First-principles data

Formula  Symmetry  Case  Theory  Result  expt.
V2Re2Se5Te3  P3m1  -  rev-vdW-DF2  formation enthalpy -0.27 eV atom⁻¹  -
HgGeS  P3m1, #156  -  r²SCAN+rVV10  calculated minimum direct band gap 1.545 eV  -
ZnAs$_2$  P$\bar{3}$m1, #164  -  SCAN+rVV10  formation enthalpy 0.12 eV atom⁻¹  ZnAs2 (P21/c): formation enthalpy = -73.61 kJ/mol, or -0.2543 eV/atom (emf of a molten-salt cell)
AgC$_6$F$_5$  Cmcm, #63  -  HSE06+D3  calculated band gap 4.13 eV  -
CrB  Cmcm, #63  under +3% shear between [001] and [100]  MGGAC  D(E) averaged from about 0.2 eV below to about 0.2 eV above E$_F$ 0.607 states/eV per atom; ⟨v$_F$⟩ 3.563 10⁵ m/s  -
Ni$_8$AgAu$_3$  P$\bar{6}$m2, #187  -  DFT-r2SCAN  net magnetization 0.43 μ_B/atom  -
FrKMnF$_5$  Pmmm, #47  under +3.6% shear between [001] and [100]  DFT-HSE06  calculated band gap 4.18 eV  -
ordered Na$_{0.75}$Li$_{0.25}$S  Amm2, #38  -  DFT-HSE06  calculated minimum direct band gap 3.032 eV  -
ordered BeZnS$_{0.5}$Te$_{1.5}$  Pmm2, #25  P = 2 GPa  DFT-r2SCAN  calculated minimum direct band gap 1.936 eV  -
Mg4HgPbSe4Te2  Cm  +3% biaxial strain in the (010) plane, other dimensions held  DD-RSH-CAM  calculated band gap 1.88 eV  -
Ba$_2$Ag$_4$InGe$_3$  P$\bar{4}$m2, #115  lattice fixed to that of Ba$_2$Ag$_4$InSn$_3$  DFT-r2SCAN  D(E) averaged from about 0.2 eV below to about 0.2 eV above E$_F$ 0.517 states/eV per atom; G$_H$ 17.68 GPa; Young's modulus E in the Hill approximation 44.83 GPa; elastic modulus C$_{11}$ 61.39 GPa; elastic modulus C$_{12}$ 10.02 GPa; elastic modulus C$_{13}$ 24.05 GPa  -
Zr$_4$MoIr$_3$  I4/mmm, #139  -  DFT-PBEsol  elastic modulus C$_{33}$ 329.9 GPa; elastic modulus C$_{44}$ 69.07 GPa; ν$_H$ 0.332; longitudinal sound speed in the polycrystalline material 4.977 km/s; aggregate shear-wave velocity V$_S$ 2.495 km/s; θ$_D$ from elastic constants 321.4 K  -
Au$_3$NbTe$_4$  P$\bar{4}$2m, #111  -  DFT-r2SCAN  relative energy E$_{rel}$ (reference: P$\bar{4}$3m ordering) 184.9 meV per atom  -
MoPt$_2$Se$_3$Te$_3$  Cm, #8  -  rev-vdW-DF2  ⟨d⟩ from the Mo site to its 6 NNs 2.698 Å  -
Cs3RbOCl2  Immm  -  DFT (LDA)  formation enthalpy -1.74 eV atom⁻¹  -
B$_4$BiAsSb$_2$  Amm2, #38  under biaxial strain of +1.6% in the (001) plane  HLE17  calculated minimum direct band gap 0.507 eV  -